DFT results

TaMo3Se7Te (space group P3m1) (at 4.5 GPa) was studied in rVV10 (remark: without LO-TO splitting), where its highest phonon wavenumber at q = 0 (without LO–TO splitting) equals 328 1/cm.
Within LC-ωPBE, RbK2ReO4 (space group I-4) (-1.6% biaxial strain in the (001) plane) (remark: without LO-TO splitting) is found to have a highest phonon wavenumber at q = 0 (without LO–TO splitting) of 917 1/cm.
Within PBEsol, ZrSnO4 (space group I41/amd) (remark: without LO-TO splitting) is found to have a highest phonon wavenumber at q = 0 (without LO–TO splitting) of 825 1/cm.
Within PBEsol, YRuAl2 (space group Cmcm) (on the lattice of YCoAl2) (remark: without LO-TO splitting) is found to have a highest phonon wavenumber at q = 0 (without LO–TO splitting) of 366 1/cm.
Within MACE-MPA-0 (machine-learned potential), CdZn4O5 (space group R3m) (+1% biaxial strain in the (0001) plane) (remark: without LO-TO splitting) is found to have a highest phonon wavenumber at q = 0 (without LO–TO splitting) of 537 1/cm.
Within PET-OMAD-S+D3(BJ) (machine-learned potential), Ga5BP6 (space group Pmm2) (remark: without LO-TO splitting) is found to have a highest phonon wavenumber at q = 0 (without LO–TO splitting) of 679 1/cm.
TiRhAs (space group F-43m) was studied in LDA (remark: without LO-TO splitting), where its highest phonon wavenumber at q = 0 (without LO–TO splitting) equals 265 1/cm.
Experimentally, HgTe (zinc blende, F-43m) has a highest zone-centre phonon of 116 cm⁻¹ (film, 1.5 K, resonant Raman scattering). mercury telluride (space group P42/mnm) (+1.5% biaxial strain in the (001) plane) was studied in SevenNet-0 (machine-learned potential) (remark: without LO-TO splitting), where its highest phonon wavenumber at q = 0 (without LO–TO splitting) equals 122 1/cm.
Within EAM (force field), MgCuAl (space group Imma) (at 20 GPa) (remark: without LO-TO splitting) is found to have a highest phonon wavenumber at q = 0 (without LO–TO splitting) of 459 1/cm.
Within PBEsol, Cu2Au2Ag (space group C2/c) (remark: without LO-TO splitting) is found to have a highest phonon wavenumber at q = 0 (without LO–TO splitting) of 212 1/cm.
Within PET-MAD-S 1.6+D3(BJ) (machine-learned potential), barium aluminate (space group P6322) (remark: doubtful: the result may have an error that comes from the set-up or the analysis; without LO-TO splitting) is found to have a highest phonon wavenumber at q = 0 (without LO–TO splitting) of 968 1/cm.
Experiment gives unstrained LaNbO4 (monoclinic fergusonite, C2/c) a highest zone-centre phonon of 803.4 cm⁻¹ (powder, 300 K, Raman spectroscopy). Within PBEsol, LaNbO4 (space group I41/a) (+1.6% biaxial strain in the (001) plane) (remark: without LO-TO splitting) is found to have a highest phonon wavenumber at q = 0 (without LO–TO splitting) of 782 1/cm.
Sc2TeS (space group P63/mmc) was studied in HSE06 (remark: without LO-TO splitting), where its highest phonon wavenumber at q = 0 (without LO–TO splitting) equals 350 1/cm.
Mg2Cd3SSe4 (space group R3m) (-0.75% biaxial strain in the (0001) plane) was studied in PBEsol (remark: without LO-TO splitting), where its highest phonon wavenumber at q = 0 (without LO–TO splitting) equals 323 1/cm.
As measured, unstrained CdSe (zincblende, F-43m) has a zone-centre TO phonon of 169 cm⁻¹ (300 K). zinc-blende CdSe (space group F-43m) (-3% biaxial strain in the (110) plane, other dimensions held) was studied in HSE06 (remark: without LO-TO splitting), where its highest phonon wavenumber at q = 0 (without LO–TO splitting) equals 183 1/cm.
Mg2Cd2ZnS5 (space group Imm2) was studied in r²SCAN (remark: without LO-TO splitting), where its highest phonon wavenumber at q = 0 (without LO–TO splitting) equals 402 1/cm.
Within PET-OMat-S (machine-learned potential), LaCo2In2B (space group P4/mmm) (remark: without LO-TO splitting) is found to have a highest phonon wavenumber at q = 0 (without LO–TO splitting) of 415 1/cm.
Within PBEsol, YCuSe2 (space group C2/m) (remark: without LO-TO splitting) is found to have a highest phonon wavenumber at q = 0 (without LO–TO splitting) of 210 1/cm.
SrPbCd2O2S2 (space group P3m1) (on the lattice of SrPbZn2O2S2) was studied in rVV10 (remark: without LO-TO splitting), where its highest phonon wavenumber at q = 0 (without LO–TO splitting) equals 549 1/cm.
Within MACE-MPA-0 (machine-learned potential), LiZn2ScSe4 (space group I-42m) (on the lattice of LiZn2GaSe4) (remark: without LO-TO splitting) is found to have a highest phonon wavenumber at q = 0 (without LO–TO splitting) of 367 1/cm.
In3Ga2Sb5 (space group I-4m2) was studied in r²SCAN (remark: without LO-TO splitting), where its highest phonon wavenumber at q = 0 (without LO–TO splitting) equals 211 1/cm.
As measured, unstrained Y2O3 (Ia-3) has a highest zone-centre phonon of 592 cm⁻¹ (powder, Raman). Within HSE06, B-type yttria (+2.25% uniaxial strain along [100], other dimensions held) (remark: without LO-TO splitting) is found to have a highest phonon wavenumber at q = 0 (without LO–TO splitting) of 603 1/cm.
AgPbP (space group R3m) was studied in SOGGA (remark: without LO-TO splitting), where its highest phonon wavenumber at q = 0 (without LO–TO splitting) equals 379 1/cm.
HfTeCl2 (space group R3m) was studied in HSE06 (remark: without LO-TO splitting), where its highest phonon wavenumber at q = 0 (without LO–TO splitting) equals 339 1/cm.